Simulation summary

## wurtzite BeO [P63mc], interstitial F
r2SCAN, against HSE06's band edges results
donor ionization energy: 6.34 eV
acceptor CTL w.r.t. VBM: 3.24 eV
deepest defect energy level (above the VBM or below the CBM, whichever is closer): 3.24 eV

## thenardite (Na2SO4)
DFT-HSE06 results
computed lowest direct bandgap: 7.14 eV

## Cd2SnSiP4 [I-4], Cu on Cd's site
r2SCAN, against HSE06's band edges results
acceptor CTL w.r.t. VBM: 0.45 eV
deepest defect energy level (above the VBM or below the CBM, whichever is closer): 0.45 eV

## Mg5Rh6Ge [Immm], (123) surface
DFT-r2SCAN results
WF: 4.34 eV

## SrPd2Si2 [I4/mmm]
DFT-r2SCAN results
net magnetization: 0.00 Bohr magnetons per atom

## Ba(PF6)2 [P-4m2]
r2SCAN+U ΔSCF, scaled to measurement results
estimated energy of the first Ce³⁺ 4f–5d absorption band: 5.27 eV

## CaHgO2 [R-3m]
r2SCAN+rVV10 results
atomic volume: 13.8 Å³/atom

## LaZn8Ti7F48 [R-3]
r2SCAN0 results
remark: the magnetic order is undecided
largest atom-resolved magnetic moment: 0.11 Bohr magnetons
magnetisation μ_0M: 0.01 T

## SrMg5 [P6/mmm]
DFT-r2SCAN results
ρ: 2.09 g/cm³
formation energy with respect to competing phases: 20 meV atom⁻¹
cohesive energy (E_coh): 1.78 eV atom⁻¹
total DOS at the Fermi energy: 0.52 per eV per atom

## AgZn3GaS5 [C2221], (051)-oriented surface
DFT-r2SCAN results
surface formation energy: 0.59 J m-2

## CrIrSb4C6O6F26 [P1]
r2SCAN+rVV10 results
heat of formation: -1.95 eV atom⁻¹

## TaNi6Ga [P4/mmm], (112)-oriented surface, spin-unpolarized
DFT-r2SCAN results
WF: 5.03 eV

## SrTiSi2O7 [Cmcm], neutral oxygen vacancy defect (VO), O-rich
DFT-r2SCAN results
E_form: 5.16 eV

## Ni2N [P4/mmm], (211)-oriented surface, spin-unpolarized
DFT-r2SCAN results
WF: 5.00 eV

## alpha-quartz SiO2 [P3221], no spin
DFT-HSE06 results
computed band gap E_g: 7.71 eV
experiment: SiO2 (hexagonal, P3121): band gap = 8.9 eV (direct)

## Na4UMo4O16 [I41/a]
DFT-r2SCAN results
heat of formation: -2.40 eV atom⁻¹

## GeSi2S6 [C2/c], sulfur vacancy defect (VS)
the study of a defect (r2SCAN, against HSE06's band edges) results
ΔE_f of the defect at midgap under optimal growth conditions for its formation: 1.32 eV

## ZnSiSb2 [I-42d], hydrogen in an interstitial position (H(i))
DFT-r2SCAN results
remark: may include the filling of a band
H–host binding energy for a single guest atom: -1.19 eV

## HfZr5N3 [C2/m], (101)-oriented surface
DFT-r2SCAN results
surface formation energy: 2.13 J m-2

## LiMgIrGa [F-43m], neutral magnesium vacancy defect (VMg), Mg-rich
DFT-r2SCAN results
E_form: 0.97 eV

## Be2GeSiN4 [Pc], (012)-oriented surface
DFT-r2SCAN results
surface formation energy: 2.30 J m-2

## Cd(C4H3O2N2)Cl·H2O [P21/c]
DFT-HSE06 results
computed band gap E_g: 5.35 eV

## ScHf6N [C2/c], (11-2)-oriented surface
DFT-r2SCAN results
surface formation energy: 2.12 J m-2

## Cs2HfF6 [P-3m1], (0001)-oriented surface
r2SCAN+rVV10 results
IP: 8.29 eV

## SrAgP [P63/mmc], (10-12) surface
DFT-r2SCAN results
E_ad (intact CH4, r2SCAN): -0.17 eV

## Sr2MgGe2O7 melilite
an estimate of Ce³⁺'s light (PBEsol ΔSCF and a learned potential's force constants, scaled to measurement) results
est. Ce(III) 5d-to-4f transition energy in emission: 3.27 eV

## HgCd5O6 [C2/m]
DFT-r2SCAN results
remark: 94% if the elements aren't told apart
fraction of the Wulff shape covered by the predominant {hkl} family: 64 %

## Cu2InBSe4 [I-4]
the study of doping limits (r2SCAN, against HSE06's band edges) results
E_C − E_F at the n-type doping limit: 1.04 eV
p-type doping limit above the VBM: -0.28 eV
larger of the n-type and p-type doping limits: 1.04 eV

## Zr3PdGa3 [Cmcm]
DFT-r2SCAN results
net magnetization: 0.00 Bohr magnetons per atom

## Zr3SnO8 [P-1], (-112)-oriented surface
DFT-r2SCAN results
surface formation energy: 1.21 J m-2

## Li2Tl2GeTe4 [Ibam]
r2SCAN+rVV10 results
heat of formation: -0.52 eV atom⁻¹

## V2FeB2 [P4/mbm]
DFT-r2SCAN results
ρ: 6.35 g/cm³
formation energy with respect to competing phases: 51 meV atom⁻¹
cohesive energy (E_coh): 5.96 eV atom⁻¹
total DOS at the Fermi energy: 0.40 per eV per atom